Relaxed structures from a DFT study of interstitial Al in Sb2Te3 (R-3m)

They can include metastable forms and reference structures, such as a clean host or a free molecule. Learned potentials proposed many of the starting structures, and made any amorphous part.

A periodic cell (AlSb20Te30, charge +3), relaxed in r2SCAN+rVV10:
51
Lattice="10.7161 -3.7122 0 -4.2864 2.4748 -10.3073 0 14.8487 0" pbc="T T T"
Te -0.028 9.905 -10.267
Te 2.153 13.632 -10.267
Sb 6.465 8.658 -8.612
Sb 4.315 4.869 -8.38
Sb 2.084 8.721 -8.364
Sb -2.066 16.111 -8.434
Sb 6.422 1.147 -8.341
Sb 2.169 1.263 -8.269
Sb 0.015 4.986 -8.337
Sb -2.204 8.532 -8.341
Sb 4.259 12.362 -8.331
Sb 0.057 12.468 -8.336
Te -2.139 3.696 -6.666
Te 6.398 3.658 -6.656
Te 4.363 7.461 -6.68
Te 6.452 11.093 -6.7
Te -2.246 11.176 -6.697
Te 4.278 -0.002 -6.615
Te 2.154 3.74 -6.646
Te -0.039 7.458 -6.634
Te 2.103 11.163 -6.623
Te -0.01 14.896 -6.631
Al 6.43 8.664 -5.176
Te 6.464 -1.18 -3.69
Te -0.012 2.454 -3.703
Te 4.283 2.496 -3.685
Te 8.585 2.482 -3.738
Te 2.159 6.146 -3.718
Te 6.409 6.236 -3.655
Te 0.038 9.876 -3.728
Te 4.392 9.864 -3.655
Te 8.497 9.871 -3.67
Te 2.18 13.585 -3.713
Sb -0.022 4.933 -2.08
Sb 8.549 -2.388 -1.97
Sb 2.127 1.212 -2.011
Sb 6.44 1.336 -2.01
Sb 8.601 4.968 -2.02
Sb 2.088 8.575 -2.016
Sb 0.061 12.32 -1.986
Sb 4.347 12.51 -2.007
Sb 4.214 4.93 -1.918
Sb 6.392 8.674 -1.738
Te -0.007 7.41 -0.082
Te 2.173 11.134 -0.082
Te 4.305 0.024 -0.023
Te 8.575 0.005 -0.024
Te 2.126 3.696 -0.02
Te 6.444 3.743 -0.015
Te 8.574 7.428 -0.024
Te -0.011 14.822 -0.029
